First-principles data

La2SeS2 (P-3m1, trigonal) was studied in G0W0 with the Bethe-Salpeter equation (from r²SCAN), where its calculated E_b of the optical-gap exciton equals 0.16 eV.

Ni3V2O8 (R-3m, rhombohedral) (element: Ni) was studied in PET-OMat, harmonic (on a structure that the potential relaxed and DFT didn't), where its lowest zone-center optical phonon frequency (MLIP, imaginary shown as negative) equals 144 1/cm, its highest zone-centre mode wavenumber from an ML force field neglecting LO/TO splitting equals 821 1/cm, its lowest vibrational wavenumber among modes that double the unit cell (machine-learned force field, negative when imaginary) equals 87 1/cm, its MLIP minimum phonon frequency ω_min (negative if imaginary, otherwise 0) equals 0 1/cm, its MLIP maximum phonon frequency equals 890 1/cm and its ⟨ω_ph⟩ (ML potential) equals 379 1/cm. Measurements on Ni3V2O8 (orthorhombic Kagome-staircase, Cmce) find a highest zone-centre phonon of 885 cm⁻¹ (powder, 300 K, FTIR transmission).

Within r²SCAN+U, Rb2CoPdF6 (C2/m) is found to have a formation energy of -2.37 eV atom⁻¹.

Within r²SCAN+rVV10, TaOCl2 (C2/m) is found to have a shear modulus of 35 GPa and a Young's modulus (Y) of 84 GPa.

Li3AgO2 (Ibam, orthorhombic) was studied in r2SCAN, where its calculated energy band gap equals 1.97 eV.

Within r²SCAN+rVV10, Cs7Cu2Cl11 (P-1) is found to have a formation energy of -1.86 eV atom⁻¹.

Ac2AgO4 (I4/mmm, tetragonal) was studied in r2SCAN, where its mass per unit volume equals 9.16 g cm⁻³, its energy above the convex hull of competing phases equals 199 meV atom⁻¹, its atomisation energy per atom equals 5.55 eV atom⁻¹ and its density of states at the Fermi level equals 0.13 per eV per atom.

K2TaBr6 (P21/c, monoclinic) was studied in r²SCAN+rVV10, where its net spin moment equals 0.11 μB/atom.

Within r2SCAN, Sc3BePb (Pm-3m, cubic) is found to have a bulk modulus K of 61 GPa.

Within optB86b-vdW, SnO (P21/c, monoclinic) is found to have a formation energy of -1.38 eV atom⁻¹. As measured, SnO (P4/nmm) has a formation enthalpy of -285.8 kJ/mol (298 K, Barin thermochemical tables).

MnB (Cmcm, orthorhombic) was studied in r2SCAN, where its largest atom-resolved magnetic moment equals 2.16 Bohr magnetons, its magnetisation μ_0M equals 1.46 T, its magnitude of the spin polarization at the Fermi level equals 8 % and its energy gain of the FM state over the most stable alternative spin configuration equals 5.4 meV per magnetic atom. Measurements on MnB (Cmcm) find a saturation moment per atom of 0.77 μB (10 K, vibrating-sample magnetometry).

NiInF6 (P-1, triclinic) was studied in r²SCAN+U, where its atomic volume equals 12.3 Å3/atom.

Within r²SCAN+U, Cs12Fe2Mo3O18 (Cm, monoclinic) is found to have an atomic volume of 25.4 Å3/atom.

Within r²SCAN+U, CsCrVF6 (Imma, orthorhombic) is found to have a largest atom-resolved magnetic moment of 2.50 Bohr magnetons, a magnetisation μ_0M of 0.49 T, a magnitude of the spin polarization at the Fermi level of 100 % and an energy gain of the FM state over the most stable alternative spin configuration of 5 meV per magnetic atom.

MgBeH4 (I-4, tetragonal) was studied in HSE06, where its calculated energy band gap equals 5.56 eV.

Within HSEsol, CsK2Bi (Fm-3m, cubic) is found to have an atomic volume of 40.8 Å3/atom.

TlOs(PO4)2 (P-3, trigonal) was studied in HSE06, where its atomic volume equals 15.2 Å3/atom.

Within r2SCAN, KICl2 (P4/mmm, tetragonal) is found to have a net spin moment of 0.00 μB/atom.

Within HSE06, LaBi2I5 (P21/m, monoclinic) is found to have a calculated min. direct gap of 1.72 eV.

Within HSE06, LiI (R-3) is found to have a formation energy of -1.33 eV atom⁻¹. Measurements on LiI (NaCl type, Fm-3m) find a formation enthalpy of -64.6 kcal/mol (298 K).

Within HSE06, AlVO4 (F-43m, cubic) is found to have a calculated min. direct gap of 5.17 eV.

Within r2SCAN, MgFe2As2 (P2/c, monoclinic) is found to have an E_FM − E_min (minimum over collinear and non-collinear orders) of 82 meV per magnetic atom.

Within rev-vdW-DF2, GeAs4Te7 (P-3m1) is found to have a calculated energy band gap of 0.18 eV.

As5Te7I (Cm, monoclinic) was studied in HSE06, where its calculated energy band gap equals 0.59 eV.